DFT results

C16H22Br6F2Sb2Sn (P-1) by vdW-DF2 (remark: doubtful) -> electron band mass 2.36 m0
SiSe (P63mc) by MACE-MPA-0 (machine-learned potential) (remark: doubtful: it includes the strain energy of another functional's geometry) -> formation energy per atom 0.24 eV atom⁻¹
C4H12Br6O4Ta2 (P-1), P = 1 GPa by r²SCAN+D3(BJ) -> atomic volume 13.7 Å^3/atom [observed: C4H12Br6O4Ta2 (P-1) at ambient pressure: volume = 14.38 Å³/atom (100 K, diffraction)]
VCsBr6 (F-43m) by hybrid DFT (HSE06) -> atomic volume 40.3 Å^3/atom
Zr2HfSiC4 (P3m1), P = 10 GPa by hybrid DFT (HSE06) -> calculated energy band gap 1.33 eV
Y3Tl (Pm-3m), +0.75% biaxial strain in the (111) plane by OFR2 -> atomic volume 28.1 Å^3/atom
KAlSe2 (I4/mcm) by optPBE-vdW -> electron band mass 0.23 m0
SiSe2 (P21/c) by DFT (LDA) -> formation energy per atom -0.38 eV atom⁻¹ [observed: SiSe2 (Ibam): formation enthalpy = -180 kJ/mol, or -0.61 eV/atom (298 K, thermochemical tables)]
Sc2GeBr2 (R-3m) by r²SCAN+D3(BJ) -> ρ 4.361 g/cm^3, average nearest-neighbour interatomic distance 2.729 Å, lattice parameter a 3.854 Å, c-axis lattice parameter 28.63 Å, average distance from the Br site to its 3 nearest neighbors 2.787 Å
AgCo4Ru2 (R3m) by DFT (PBEsol) -> ρ 10.55 g/cm^3, average nearest-neighbour interatomic distance 2.476 Å, lattice parameter a 2.597 Å, c-axis lattice parameter 44.11 Å, average distance from the Ag site to its 12 nearest neighbors 2.702 Å
ScSiO (R-3m), keeping the YSiO lattice by DFT (r2SCAN) -> average nearest-neighbour interatomic distance 2.221 Å, average distance from the Sc site to its 4 nearest neighbors 2.209 Å
ordered GeSe0.25Te0.75 (Cm), (001) in-plane biaxial strain of -3.6% by DFT (r2SCAN) -> atomic volume 26.6 Å^3/atom
Mg4La3Sr (I4/mmm) by v2-sregTM -> calculated energy band gap 0.00 eV
triclinic CaGe2O5, (001) in-plane biaxial strain of -2.25% by DFT (PBEsol) -> calculated lowest direct bandgap 2.926 eV
NiErAs (F-43m) by DFT (PBEsol) -> formation energy per atom -0.88 eV atom⁻¹
BaMgO2 (P4/mmm) by DFT (PBEsol) -> bulk modulus B_0 93 GPa
ordered Cs0.5Rb1.5PF5 (Pmm2) by DFT (PBEsol) -> ε(0) 8.1
Sc4Sb2BiP (P-3m1) by HISS -> electronic density of states near the Fermi level (within about 0.2 eV) 0.145 states/eV per atom
CoAuNa2O4 (Pm), P = 2 GPa by PBEsol+SOC -> net magnetic moment μ 0.00 Bohr magnetons per atom
Ba2MnB2O6 (C2/m), no spin by vdW-DF-cx (remark: doubtful: it includes the strain energy of another functional's geometry) -> energy relative to the FM-initialized state 2309 meV per Mn atom
GaAlCoLa (Cmc21) by PET-OMat-S (machine-learned potential) -> Hill shear modulus 32.18 GPa, isotropic Young's modulus in the Voigt–Reuss–Hill (VRH) scheme 84.34 GPa, ν_H 0.311, longitudinal wave velocity of the polycrystalline aggregate 4.277 km/s, shear sound speed (polycrystalline) 2.242 km/s, θ_D from the mean sound velocity 279.3 K
SnPb3S4 (P-1), C2/m ordering, 42% unlike pairs by PET-MAD-S 1.6 (machine-learned potential) -> atomic volume 26.3 Å^3/atom
B4NP2Sb (P3m1) by DFT (PBEsol) -> electronic density of states near the Fermi level (within about 0.2 eV) 0.138 states/eV per atom
CuAu-ordered GaP0.5As0.5 by LAK -> calculated energy band gap 1.71 eV [observed: GaP0.5As0.5 (alloy, F-43m): band gap = 2.0 eV (300 K)]